Simulation summary

PBEsol predicts that AgCs6CuO2 (space group P-6m2) has a calculated min. direct gap of 1.528 eV.

HSE06@PBE predicts that zincblende strontium oxide has a calculated min. direct gap of 4.979 eV. As measured, SrO (phase not stated) has a smallest direct gap of 5.79 eV (2 K, at X).

LDA gives CdHgS2 (space group P3m1) a calculated min. direct gap of 0.202 eV.

PBE+D3(BJ) predicts that stishovite (SiO2) (space group P42/mnm) (at 8 GPa) has a calculated min. direct gap of 5.697 eV. In experiments on SiO2 (P42/mnm) at ambient pressure, the optical gap is 8.75 eV (single crystal, 290 K, optical absorption threshold).

GW (G0W0 from PBE) predicts that WZ aluminum arsenide has a calculated min. direct gap of 2.461 eV. Measurements on AlAs (zinc blende, F-43m) find a smallest direct gap of 2.9 eV (photoresponse of surface barrier contact).

PW91 predicts that Sr2AlNbO6 (strontium aluminum niobate) (space group P4/mmm) ((100) plane strained biaxially by -2%) has a calculated min. direct gap of 1.008 eV.

GW (G0W0 from PBE) predicts that BN (space group F-43m) (-1.6% biaxial strain in the (001) plane) has a calculated min. direct gap of 10.99 eV. As measured, BN (hexagonal (h-BN), P63/mmc) has a smallest direct gap of 6.4 eV (film, 300 K, photocurrent spectroscopy).

HSE06@PBE predicts that CsF6HfK (space group P3m1) (lattice fixed to that of CsRbHfF6) has a calculated min. direct gap of 9.418 eV.

HSE06 gives a free-standing 2D crystal of PbSe (lead selenide) (lattice fixed to that of SnSe) a calculated min. direct gap of 1.556 eV.

PBE0@PBE predicts that Br2Ca6ClSb3 (space group P31m) (lattice fixed to that of Ca6As3Br2Cl) has a calculated min. direct gap of 2.391 eV.

HSE06@PBE predicts that Cd3SeTe2 (space group Imm2) ((010) plane strained biaxially by +1.5%) has a calculated min. direct gap of 1.140 eV.

r2SCAN+rVV10 gives HfSSe (space group P3m1) (-2.4% biaxial strain in the (0001) plane) a calculated min. direct gap of 1.582 eV.

HSE06@PBE gives Ge2ZrSnO6 (space group Amm2) a calculated min. direct gap of 2.779 eV.

PBEsol+D3 gives Janus SnSSe (space group P3m1) (+2.4% uniaxial strain along [11-20]) a calculated min. direct gap of 0.634 eV.

PBEsol gives Na2GeO3 (sodium germanate) (space group Cmc21) a calculated min. direct gap of 3.325 eV.

HSE06@PBE gives perovskite-type rubidium niobate (space group Amm2) ((001) plane strained biaxially by +2%) a calculated min. direct gap of 4.802 eV.